{"formula": "cesium silver bismuth chloride double perovskite", "case": "ε_biax = -2.4% in the (001) plane", "xc": "PBEsol", "E_strain [meV/atom]": 6.635, "avg. in-plane stress (+ = tension) [GPa]": -1.579}
{"formula": "rock-salt scandium monoselenide", "case": "(110) in-plane biaxial strain of +1.5%, no out-of-plane cell relaxation", "xc": "SevenNet-l3i5 (machine-learned potential)", "lowest ω_opt(Γ) (< 0 if imaginary) [cm⁻¹]": 209.5}
{"formula": "CuPt-ordered Ga2AsSb", "sg": "R3m", "case": "+3% biaxial strain in the (0001) plane", "xc": "PBEsol+SOC", "electronic density of states near the Fermi level (within about 0.2 eV) [states/eV per atom]": 0.042}
{"formula": "LiNbO3-type lithium tantalate", "case": "ε_biax = +4.5% in the (0001) plane", "xc": "vdW-DF-cx", "average volume per atom [Å³/atom]": 11.3, "experiment": "unstrained LiTaO3 (R3c): volume 10.57 Å³/atom (293 K, diffraction)"}
{"formula": "tetragonal Zr₂PdAuCu₂In₂", "sg": "P4̄m2", "xc": "OFR2", "electronic density of states near the Fermi level (within about 0.2 eV) [states/eV per atom]": 0.220}
{"formula": "trigonal Cd₂ZnTe₃", "sg": "P3m1", "case": "ε_biax = +1% in the (0001) plane", "xc": "AM05", "average volume per atom [Å³/atom]": 33.0}
{"formula": "tetragonal TiAg₅", "sg": "P4/mmm", "xc": "WC", "electronic density of states near the Fermi level (within about 0.2 eV) [states/eV per atom]": 0.709}
{"formula": "orthorhombic nickel monosilicide", "sg": "Pnma", "xc": "HSE06", "remark": "doubtful: it includes the strain energy of another functional's geometry", "enthalpy of formation [eV/atom]": -0.53, "experiment": "formation enthalpy -83.9 kJ/mol (298 K)"}